Simulation summary

Within r2SCAN+rVV10, YMgGa (P-62m) is found to have an average volume per atom of 22 Å^3/atom. As measured, YMgGa (P-62m) has a volume of 22.47 Å³/atom (293 K, diffraction).
Within r2SCAN+U, monoclinic CaVSiO5 (#14) is found to have a crystallographic density D_x of 3.66 g cm⁻³ and an E_hull (compound itself excluded from the hull) of -7 meV per atom.
Within r²SCAN, tetragonal AgCuAl2Te4 (#82) is found to have a ΔH_f of -0.4 eV atom⁻¹.
monoclinic CsTeSe3 (#14) was studied in r2SCAN+rVV10, where its crystallographic density D_x equals 4.92 g cm⁻³, its E_hull (compound itself excluded from the hull) equals -19 meV per atom and its E_coh equals 2.84 eV atom⁻¹.
A (11-20) slab of rhombohedral Ti3N2 (#167) was studied in PBEsol, where its γ_surf equals 2.9 J/m^2.
orthorhombic NaSmGeO4 (#62) was studied in HSE06 (remark: 4f moments left out), where its net magnetic moment μ equals 0.0 μB per atom.
Within r2SCAN+rVV10, cubic CoSbS (#198) is found to have a ΔH_f of -0.4 eV atom⁻¹.
Within HSE06, tetragonal Li2SnF6 (#136) is found to have a net magnetic moment μ of 0.0 μB per atom.
Within r²SCAN, a (331) slab of cubic Ni2MnGa (#225) is found to have a work function φ of 4.4 eV.
monoclinic CoGa15Bi8P8 (#5) was studied in r2SCAN+rVV10, where its crystallographic density D_x equals 6.34 g cm⁻³, its E_hull (compound itself excluded from the hull) equals 125 meV per atom, its E_coh equals 3.26 eV atom⁻¹ and its D(E_F) equals 0.12 per eV per atom.
A (211) slab of cubic ZrWTc2 (#225) was studied in r²SCAN, where its work function φ equals 3.8 eV.
orthorhombic NiTi6N4 (#63) was studied in r²SCAN, where its equilibrium crystal shape (ECS) elongation equals 1.22, its equilibrium crystal shape (ECS) flatness equals 1.05, its largest {hkl} Wulff area fraction equals 49.5 %, its surface energy weighted by Wulff facet area fractions equals 2.05 J/m^2, its ΔE_f (5 nm particle) equals -1.380 eV atom⁻¹ and its equilibrium crystal shape (ECS) sphericity Ψ equals 0.87.